| Crystal | Symmetry | Case | Functional | Remark | Result | experiment |
|---|---|---|---|---|---|---|
| HfTaNb$_{2}$S$_{8}$ | C2/m | - | r2SCAN+D3(BJ) | - | shortest distance from S to its first shell of neighbours 2.422 Å; longest distance from S to its first shell of neighbours 2.548 Å | - |
| Pb$_{6}$ZnSTe$_{6}$ | R3m | - | hybrid DFT (HSE06) | - | theoretical smallest direct gap 1.040 eV | - |
| PdTa$_{2}$Te$_{5}$Se | Cm | - | hybrid DFT (HSE06) | doubtful: it includes the strain energy of another functional's geometry | formation energy -0.52 eV per atom | - |
| C$_{8}$H$_{12}$S$_{4}$ | P$\bar{1}$ | - | HSE06+D3 | - | theoretical smallest direct gap 2.803 eV | - |
| LiMgRh$_{8}$Zn$_{2}$Ga$_{4}$ | I4/mmm | - | TM | - | density of states within about 0.4 eV of the Fermi level 0.398 states/eV per atom | - |
| SrY4Te5 | R-3m | - | PET-OMat-S (machine-learned potential) | - | lowest optical phonon at the zone centre (negative if imaginary) 45.13 cm⁻¹ | - |
| LiMgPtBi | F$\bar{4}$3m | - | DFT (r2SCAN) | - | bulk modulus 83 GPa | - |
| ZrPdCuIn | P$\bar{4}$3m | - | DFT (r2SCAN) | - | density of states within about 0.4 eV of the Fermi level 0.385 states/eV per atom | - |
| Ba2Ni3O5 | Cmmm | - | PET-OMat-S (machine-learned potential) | doubtful: it relaxed to a cell whose proportions differ from the given one's by over 8%; without LO-TO splitting | highest zone-center phonon frequency 604 cm⁻¹ | - |
| TaMo$_{6}$ | Fmmm | - | PET-MAD-S 1.6 (machine-learned potential) | - | shear modulus (Hill average) 95.10 GPa; Young's modulus (Hill average) 241.3 GPa; energy relative to the I4/mmm structure 39.51 meV/atom; Poisson's ratio (Hill average) 0.269; longitudinal speed of sound in a polycrystal 5.186 km/s; transverse speed of sound in a polycrystal 2.918 km/s | - |
| La$_{8}$Pt$_{2}$Se$_{2}$TeS$_{3}$ | C2/m | (100) in-plane biaxial strain of -1.5% | DFT (PBEsol) | - | density of states within about 0.4 eV of the Fermi level 0.614 states/eV per atom; energy relative to the unstrained cell 6.980 meV/atom; mean in-plane stress, positive in tension -2.995 GPa | - |
| BTe | Fmm2 | - | rev-vdW-DF2 | - | volume 21.1 Å³ per atom | - |
| CdCrF$_{6}$ | R$\bar{3}$ | - | hybrid DFT (HSE06) | - | volume 14.7 Å³ per atom | volume 13.42 Å³/atom (diffraction) |
| MgZn$_{7}$O$_{8}$ | P3m1 | - | MACE-MPA-0 (machine-learned potential) | - | volume 12.4 Å³ per atom | - |
| TlRbLi$_{2}$TeSe | Pm | (001) in-plane biaxial strain of +1.5% | hybrid DFT (HSE06) | - | theoretical smallest direct gap 2.235 eV | - |
| Mg$_{2}$MnSe$_{3}$ | Imm2 | up-up-down spin configuration | DFT (PBEsol) | - | mean distance to the nearest neighbour 2.525 Å | - |
| CdGa$_{4}$P$_{4}$S | R3m | (10$\bar{1}$0) in-plane biaxial strain of +0.75% | hybrid DFT (HSE06) | - | lattice constant c 48.85 Å; density 4.246 g/cm³; mean distance to the nearest neighbour 2.375 Å; shortest distance from Ga to its first shell of neighbours 2.310 Å; longest distance from Ga to its first shell of neighbours 2.392 Å; strain normal to the (10-10) plane -0.463 % | - |
| ScVTa$_{2}$O$_{8}$ | P2 | (001) in-plane biaxial strain of -3% | hybrid DFT (HSE06) | - | largest spin moment on one atom 1.848 μB | - |
| CdHg$_{3}$BeSe$_{5}$ | Imm2 | - | DFT (r2SCAN) | - | volume 26.6 Å³ per atom | - |
| BeHgGe$_{2}$As$_{4}$ | I$\bar{4}$2m | - | DFT (r2SCAN) | - | volume 22.4 Å³ per atom | - |
| Au5LaS4 | P-1 | - | PET-MAD-S 1.6 (machine-learned potential) | without LO-TO splitting | highest zone-center phonon frequency 355 cm⁻¹ | - |
| C18H14O2S2 | P-1 | at 4 GPa | HSE06+D3(BJ) | - | theoretical smallest direct gap 1.465 eV | - |
| Ba$_{8}$Cu$_{3}$Au$_{3}$Zn$_{2}$ | P1 | - | optPBE-vdW | - | density of states within about 0.4 eV of the Fermi level 0.776 states/eV per atom | - |
| C$_{18}$H$_{12}$N$_{2}$S$_{2}$ | P$\bar{1}$ | at p = 2 GPa | r2SCAN+D3(BJ) | - | longest distance from S to its first shell of neighbours 1.661 Å; change in volume -10.00 % | - |
| CoAg$_{2}$Cu$_{2}$ | I4/mmm | - | DFT (PBEsol) | - | elastic constant C44 73.76 GPa; Poisson's ratio (Hill average) 0.363; longitudinal speed of sound in a polycrystal 4.585 km/s; transverse speed of sound in a polycrystal 2.124 km/s; elastic Debye temperature 300.6 K | - |
| ScCsSe$_{2}$O$_{8}$ | P$\bar{3}$m1 | - | vdW-DF-cx | doubtful | hole mass (harmonic mean over directions) 3.123 m_e | - |
| BiSbP$_{2}$Te$_{6}$ | Cm | (100) in-plane biaxial strain of -4.5%, no out-of-plane cell relaxation | rev-vdW-DF2 | - | density of states within about 0.2 eV of the Fermi level 0.106 states/eV per atom; energy relative to the unstrained cell 37.85 meV/atom; mean in-plane stress, positive in tension -4.885 GPa | - |
| Pt$_{5}$SnSb | P4/mmm | - | optPBE-vdW | - | density of states within about 0.2 eV of the Fermi level 0.472 states/eV per atom | - |
| VNO$_{2}$F$_{6}$ | Cmmm | at p = 2 GPa | r2SCAN+D3(BJ) | - | volume 11.2 Å³ per atom | - |
| ZnScPdNi | F-43m | - | DFT (LDA) | - | formation energy -0.60 eV per atom | - |
| B3 beryllium sulfide | - | (111) in-plane biaxial strain of +0.75% | hybrid DFT (HSE06) | - | mean electron effective mass 0.35 electron masses | - |
| Rb$_{2}$AgP | Cmcm | - | MS-PBEl | - | volume 33.0 Å³ per atom | - |